Calculated properties

vdW-DF-cx run on CaSnS2 in P4/mmm (remark: without LO-TO splitting) finished: top optical phonon = 224 cm⁻¹
SevenNet-l3i5 (machine-learned potential) run on Hf₃WCo₂Ge₃ in Amm2 (remark: without LO-TO splitting) finished: top optical phonon = 250 cm⁻¹
SevenNet-l3i5 (machine-learned potential) run on LiZr₄TiGe₄ in P4/m (remark: without LO-TO splitting) finished: top optical phonon = 309 cm⁻¹
r2SCAN+D3(BJ) run on C₃₂H₃₀O₈S₂ in P-1, at 1.5 GPa (remark: doubtful: the cell isn't fully relaxed; without LO-TO splitting) finished: top optical phonon = 3235 cm⁻¹
CHGNet 0.3.0 (machine-learned potential) run on Sr₂YFe₃O₉ in P-3m1 (remark: without LO-TO splitting) finished: top optical phonon = 503 cm⁻¹
MACE-MPA-0 (machine-learned potential) run on Ti₆In₂O in P-3m1, started as P-3m1 (remark: without LO-TO splitting) finished: top optical phonon = 441 cm⁻¹
SG4 run on Ca₈Pt in Fm-3m (remark: without LO-TO splitting) finished: top optical phonon = 218 cm⁻¹
rVV10 run on CO₂ in P4₂/mnm, at 4 GPa (remark: without LO-TO splitting) finished: top optical phonon = 2284 cm⁻¹ [experimental value: CO2 (alpha-CO2 (cubic), Pa-3): highest zone-centre phonon = 2344 cm⁻¹ (film, 65 K, infrared transmission spectroscopy)]
WC run on MgCu2SnTe4 in I-42m (remark: without LO-TO splitting) finished: top optical phonon = 280 cm⁻¹
r²SCAN run on ZrPo in P6₃/mmc, +1.5% uniaxial strain along [1-100], other dimensions held (remark: without LO-TO splitting) finished: top optical phonon = 162 cm⁻¹
PET-MAD-S 1.6 (machine-learned potential) run on Ca3Ag3SbP2 in P-6 (remark: without LO-TO splitting) finished: top optical phonon = 241 cm⁻¹
EAM (force field) run on Ti₃Co₅ in P4/mmm (remark: without LO-TO splitting) finished: top optical phonon = 290 cm⁻¹
BEEF-vdW run on UNi₂In in Fm-3m (remark: without LO-TO splitting) finished: top optical phonon = 152 cm⁻¹
LDA run on gamma-ZrH in P42/mmc, +1.6% biaxial strain in the (001) plane (remark: without LO-TO splitting) finished: top optical phonon = 1347 cm⁻¹
rev-vdW-DF2 run on zinc-blende CdSe in F-43m (remark: without LO-TO splitting) finished: top optical phonon = 161 cm⁻¹ [experimental value: zone-centre TO phonon = 169 cm⁻¹ (zincblende, 300 K)]
MACE-MPA-0 (machine-learned potential) run on Cd₆S₂Se₃Te in Cm (remark: without LO-TO splitting) finished: top optical phonon = 238 cm⁻¹
PET-OMAD-S (machine-learned potential) run on AuAgPdSn in Ama2 (remark: without LO-TO splitting) finished: top optical phonon = 164 cm⁻¹
PBEsol run on EuPo in Fm-3m (remark: without LO-TO splitting) finished: top optical phonon = 105 cm⁻¹
PBEsol run on Pb₃SSe₂ in P-3m1, +1.5% biaxial strain in the (0001) plane, other dimensions held (remark: without LO-TO splitting) finished: top optical phonon = 192 cm⁻¹
SevenNet-0 (machine-learned potential) run on CeAuOS in Cmme (remark: without LO-TO splitting) finished: top optical phonon = 393 cm⁻¹
PBEsol run on BaSrScHfO₆ in F-43m (remark: without LO-TO splitting) finished: top optical phonon = 777 cm⁻¹
PBEsol run on Ti₂N₂S in Cmc2₁, +2% uniaxial strain along [001], other dimensions held (remark: without LO-TO splitting) finished: top optical phonon = 773 cm⁻¹
PET-MAD-S 1.6+D3(BJ) (machine-learned potential) run on KInF₃ in R3 (remark: without LO-TO splitting) finished: top optical phonon = 469 cm⁻¹
SevenNet-0 (machine-learned potential) run on La₅Si₂O₁₂ in C2/m (remark: without LO-TO splitting) finished: top optical phonon = 653 cm⁻¹
PET-OMat-S+D3(BJ) (machine-learned potential) run on CClN in Pmmn, at 4.5 GPa (remark: without LO-TO splitting) finished: top optical phonon = 2260 cm⁻¹ [experimental value: CClN (Pmmn) at ambient pressure: highest zone-centre phonon = 2210 cm⁻¹ (polycrystal, 78 K, Raman)]
MACE-MPA-0 (machine-learned potential) run on MgLaNi2In2 in P-3m1 (remark: without LO-TO splitting) finished: top optical phonon = 205 cm⁻¹
PBEsol run on La₄SbP₂Se in P2/m (remark: without LO-TO splitting) finished: top optical phonon = 249 cm⁻¹
HSE06 run on RuPd3Ni2Si3 in Amm2 (remark: without LO-TO splitting) finished: top optical phonon = 402 cm⁻¹
EAM (force field) run on Ta6Ni7 in R-3m (remark: without LO-TO splitting) finished: top optical phonon = 360 cm⁻¹
EAM (force field) run on FeCo₄Ni₄ in I4/mmm (remark: without LO-TO splitting) finished: top optical phonon = 275 cm⁻¹
PBEsol run on MgTaRh₂ in P4/mmm (remark: without LO-TO splitting) finished: top optical phonon = 295 cm⁻¹
PBEsol run on Li₇Cu in C2/m (remark: without LO-TO splitting) finished: top optical phonon = 370 cm⁻¹